Computed values

- Ti2SiGe (space group P21/m), neutral Ti vacancy (site 4 of 4), 32-atom cell, from the pure elements: DFT (PBEsol) formation energy 2.6 eV
- monoclinic MoSeTe (space group P2_1/m, No. 11), isolated sheet, 2-layer: DFT (LDA) work function 4.9 eV
- rhombohedral ordered ZnSe0.5Te0.5 (space group R3m, No. 160), (11-20) face, 8.4 Å thick layer: HSE06@PBE theoretical smallest direct gap 2.469 eV [lab value: bulk ZnSe0.5Te0.5 (alloy, F-43m): band gap = 2.12 eV]
- tetragonal O4SiTi (space group I-4, No. 82): DFT (PBEsol) highest zone-centre vibration of the computed cell 1140 cm⁻¹, energy of mixing from SiO2 and TiO2 in the I-42d structure 5.167 meV/atom
- PbFCl-type OSZr, (100) face, 9.0 Å thick layer: rSCAN (remark: doubtful: it includes the strain energy of another functional's geometry) surface energy 1.0 J/m²
- AuCu3-type In3Y, neutral Va_Y defect, supercell of 32 atoms: DFT (r2SCAN) density of states within about 0.4 eV of the Fermi level 0.435 states/eV per atom
- TaSnSe4 (space group P-3m1): DFT (LDA) density of states within about 0.4 eV of the Fermi level 0.332 states/eV per atom
- rhombohedral ordered Sc0.6Al0.4N (space group R-3m, No. 166), neutral Va_N defect (site 1 of 3), relative to the pure elements, supercell of 40 atoms: DFT (PBE) (remark: doubtful: it includes the strain energy of another functional's geometry) formation energy 3.7 eV
- trigonal Pb3S2Se (space group P-3m1, No. 164), (10-10) face, 3.7 Å thick layer: DFT (PBEsol) mean distance to the nearest neighbour 2.628 Å, distance between the film's outermost nuclei 3.260 Å, shortest distance between two atoms 2.518 Å
- Fe3Co (space group R-3m), Zn substituting for Co, 12.5% Zn: DFT (LDA) density of states within about 0.4 eV of the Fermi level 1.079 states/eV per atom, spin polarisation near the Fermi level -3.64 %, net spin moment of the cell 63.28 μB, largest spin moment on one atom 2.177 μB
- MoNi, (101) film, about 11 Å thick ({111} on the underlying cubic axes), with Ag for the outermost Ni: DFT (PBEsol) density of states within about 0.2 eV of the Fermi level 1.115 states/eV per atom
- rhombohedral ordered CdSe0.2Te0.8 (space group R3m, No. 160), (010) face, 9.1 Å thick layer: DFT (PBEsol) electron affinity 4.0 eV
- triclinic NbO8Ti2V (space group P1, No. 1), neutral Va_O defect (next to 2 Nb and 1 Ti), supercell of 36 atoms: DFT (LDA) (remark: doubtful: the moment doesn't fit the electron count, so bands are partly filled on this k-mesh) net spin moment of the cell 5.476 μB, largest spin moment on one atom 1.054 μB
- TiMoS3Se (space group P3m1), As substituting for S (site 3 of 3), 1 in 12: PBE+D3(BJ) density of states within about 0.4 eV of the Fermi level 0.360 states/eV per atom
- orthorhombic AlGaNP (space group Pmm2, No. 25): DFT (PBE) lattice constant a 3.512 Å, lattice constant b 3.572 Å, lattice constant c 4.948 Å
- hexagonal PW (space group P-6m2, No. 187), neutral P_W defect, P-rich limit, 36-atom supercell: DFT (PBEsol) formation energy 2.2 eV
- orthorhombic AlCo2Cu2 (space group Imm2, No. 44), (110) face, 6.2 Å thick layer: DFT (LDA) density of states within about 0.2 eV of the Fermi level 0.851 states/eV per atom, spin polarisation near the Fermi level -47.48 %, largest spin moment on one atom 1.523 μB
- rhombohedral O3SiZn (space group R32, No. 155), Ga_Si defect, 12.5% Ga doping: DFT (PBE) theoretical widest gap near the Fermi level 2.824 eV, theoretical gap between filled and empty levels 0.000 eV
- tetragonal ordered Sc0.75Al0.25N (space group I4/mmm, No. 139), (100) face, 8.8 Å thick layer: DFT (PBEsol) theoretical band gap 0.4 eV
- rhombohedral OTl2 (space group R-3m, No. 166): PET-OMat-S+D3(BJ) (machine-learned potential) volume 23 Å³ per atom [lab value: volume = 22.51 Å³/atom (diffraction)]
- trigonal Se (space group P3_221, No. 154): PBE+D3(BJ) mean electron effective mass 0.09 electron masses
- Ti2HfCN2 (space group Immm), (001) surface, 13.9 Å film: DFT (PBE) density of states within about 0.2 eV of the Fermi level 0.405 states/eV per atom
- monoclinic Nb2S6Sn (space group C2/m, No. 12), isolated sheet, layer count 1: PBE+D3(BJ) work function 5.5 eV
- rhombohedral PbTl (space group R-3m, No. 166), (11-20) face, 6.9 Å thick layer: AM05 (remark: doubtful: it includes the strain energy of another functional's geometry) surface energy 0.4 J/m²
- monoclinic Sb2SeTe2 (space group Cm, No. 8), (010) face, 8.4 Å thick layer: DFT (PBE) mean distance to the nearest neighbour 2.732 Å, distance between the film's outermost nuclei 9.062 Å, shortest distance between two atoms 2.581 Å
- Ti2HgSn (space group Pmmm): DFT (PBEsol) (remark: without LO-TO splitting) highest zone-center phonon frequency 240 cm⁻¹
- hexagonal FeNi (space group P-6m2, No. 187), (11-20) face, 7.4 Å thick layer: DFT (PBEsol) (remark: doubtful) spin polarisation near the Fermi level -67.87 %
- NbMoSe4, sheet: GFN1-xTB (tight binding) (remark: doubtful: a reported test of magnetic order or of stability may not show what is said of it) theoretical band gap 0.0 eV
- monoclinic Al5Ga3In2Sb10 (space group Pm, No. 6): PET-OMat-S (machine-learned potential) shear modulus (Hill average) 24.89 GPa, Young's modulus (Hill average) 62.64 GPa, highest zone-centre vibration of the computed cell 310.2 cm⁻¹, energy of mixing from InGa4Sb5 and InAl4Sb5 in the R3m structure 1.196 meV/atom, Poisson's ratio (Hill average) 0.258, Vickers hardness (empirical estimate) 3.759 GPa
- monoclinic Al4GeO8 (space group C2/m, No. 12): rigid-ion Morse (force field) (remark: without LO-TO splitting) highest zone-center phonon frequency 953 cm⁻¹
- rutile F2Mn, (001) face, 5.0 Å thick layer: DFT (PBEsol) (remark: not the ground state; doubtful) theoretical band gap 1.7 eV [lab value: bulk F2Mn (rutile, P42/mnm): band gap = 9.0 eV]
- orthorhombic Al8As3Bi2Sb3 (space group Fmm2, No. 42): mBJ mean electron effective mass 0.12 electron masses